DFT results

- In5AsSb4 (space group R-3m), external pressure of 6 GPa: hybrid DFT (HSE06) density of states within about 0.2 eV of the Fermi energy 0.459 states/eV per atom
- FePt3Cd2 intermetallic (space group P4/mmm), using the FePt3Zn2 cell parameters: DFT (r2SCAN) mean nearest-neighbor separation 2.633 Å, average nearest-neighbor distance at the 14-coordinate Cd site 2.843 Å
- SnMn2SeS2 (space group C2/m), using the SnPt2SeS2 cell parameters: DFT (r2SCAN) density of states within about 0.4 eV of the Fermi energy 0.239 states/eV per atom, spin polarization around the Fermi energy -27.31 %, maximum site-projected spin moment 4.446 μB
- Zr2FeIr2CoGa2 (space group P-4m2): DFT (r2SCAN) (remark: doubtful) density of states within about 0.2 eV of the Fermi energy 0.546 states/eV per atom, spin polarization around the Fermi energy -51.13 %, maximum site-projected spin moment 2.440 μB
- CsRbK2Sr4Bi4 (space group I4mm), under biaxial strain of -1.6% in the (001) plane: DFT (PBEsol) volume per atom 45 Å³/atom
- α-Mg2V2O7 (space group P2_1/c): DFT (PBEsol) volume per atom 12 Å³/atom; vs expt.: volume 11.74 Å³/atom (diffraction)
- HfIr3 intermetallic (space group Pm-3m), external pressure of 2 GPa: HISS+SOC bulk modulus B_0 330 GPa; vs expt.: HfIr3 (Pm-3m) at ambient pressure: bulk modulus 297.9 GPa (sound velocity)
- Ag2SiSe2S (space group Cmc2_1): DFT (PBEsol) hole eff. mass (directional harmonic avg.) 0.766 m₀
- W2RuCo5 intermetallic (space group Amm2), -3% [010] uniaxial strain: DFT (r2SCAN) density of states within about 0.2 eV of the Fermi energy 0.843 states/eV per atom, energy relative to the unstrained structure 16.21 meV/atom, axial stress under uniaxial loading (tensile positive) -15.14 GPa
- Pb2HgSnTeSe3 (space group Pm), at 1.5 GPa: DFT (r2SCAN) lattice parameter a 7.577 Å, lattice parameter b 4.249 Å, unit-cell parameter c 7.547 Å, D_calc 8.081 g cm⁻³, mean nearest-neighbor separation 2.903 Å, minimum first-shell distance around Te 2.959 Å
- Zr2S3Se (space group Fmm2): r²SCAN+D3(BJ) volume per atom 19 Å³/atom
- Rh3Au5 intermetallic (space group I-4m2): DFT (PBEsol) D_calc 17.16 g cm⁻³, mean nearest-neighbor separation 2.771 Å, lattice parameter a 3.934 Å, unit-cell parameter c 16.18 Å, average nearest-neighbor distance at the 12-coordinate Au site 2.814 Å
- WRe2S2Se2Te2 (space group P3m1): DFT (r2SCAN) density of states within about 0.4 eV of the Fermi energy 0.519 states/eV per atom
- SiO2 (space group Cc), +1.5% shear strain between [010] and [001]: DFT (r2SCAN) energy relative to the unstrained structure 0.307 meV/atom, shear stress σ_s 0.416 GPa
- Co5Ni3Ru2 intermetallic (space group Amm2): hybrid DFT (HSE06) (remark: doubtful: it includes the strain energy of another functional's geometry) formation energy from the elements 0.1 eV/atom
- C3H6N10Te3 (space group P1), external pressure of 2 GPa: r²SCAN+D3(BJ) lattice parameter a 3.889 Å, lattice parameter b 7.863 Å, unit-cell parameter c 8.789 Å, D_calc 3.606 g cm⁻³, mean nearest-neighbor separation 1.354 Å, mean first-shell distance ⟨R⟩ for the Te site 2.320 Å